We ran DFT (PBEsol) on ZnSn in Pbca, orthorhombic and found that its electronic DOS in a window of about ±0.4 eV centered on the Fermi energy is 0.327 states/eV per atom.
When ordered AlP0.8As0.2 in R3m, rhombohedral is calculated with PET-MAD-S 1.6 (machine-learned potential) (remark: without LO-TO splitting), the top zone-centre optical mode is 479 cm^-1.
When a freestanding sheet of WMoS2Se2 (+1.5% biaxial strain in its plane) is calculated with Stillinger-Weber (force field), the energy relative to the unstrained structure is 5.843 meV per atom and the avg. in-plane σ2D (tension > 0) is 2.019 N/m.
We ran MACE-MPA-0 (machine-learned potential) on RbBiO2 in C2/c (remark: without LO-TO splitting) and found that its top zone-centre optical mode is 520 cm^-1.
When NbRu3O8 in Cmmm, orthorhombic (-3% uniaxial strain along [100]) is calculated with revPBE, the electronic DOS in a window of about ±0.4 eV centered on the Fermi energy is 0.599 states/eV per atom, the energy relative to the unstrained structure is 7.284 meV per atom and the uniaxial tensile stress (negative in compression) is -7.924 GPa.
When ordered MoS0.25Se1.75 in P3m1, trigonal (-1.6% biaxial strain in the (0001) plane) is calculated with GFN1-xTB (tight binding) (remark: doubtful: it relaxed to a cell whose proportions differ from the given one's by over 8%), the cell volume per atom is 19.4 Å³/atom.
We ran DFT (LDA) on InGaSeTe in R3m and found that its calculated minimum direct energy gap is 0.308 eV.
When A-type Lu2O3 in P-3m1, trigonal is calculated with PET-MAD-S 1.6 (machine-learned potential), the cell volume per atom is 12.6 Å³/atom. When Lu2O3 (I213) is measured, the volume is 13.94 Å³/atom (diffraction).
When ordered In0.2Al0.8Sb in R3m, rhombohedral is calculated with DFT (PBEsol), the calculated energy band gap is 0.82 eV.
We ran DFT (PBEsol) on ScTaV2Re2 in Imm2, orthorhombic (+2.25% shear strain between [001] and [010]) and found that its avg. NN distance rNN is 2.683 Å, its smallest first-neighbour distance of scandium is 2.974 Å and its longest Sc bond length in the first coordination shell is 3.186 Å.
We ran DFT (PBE) on NaPSSe in R3m, rhombohedral and found that its min. optical phonon freq. at Γ (imag. as negative) is -102.0 cm^-1, its average ε∞ is 14.40 and its static refractive index n(0) averaged over directions is 3.795.
We ran DFT (PBEsol) on AgNbO3 in Cmcm, orthorhombic (+0.5% uniaxial strain along [001]) and found that its longest Ag bond length in the first coordination shell is 2.894 Å and its ⟨ε⊥⟩ is -0.122 %.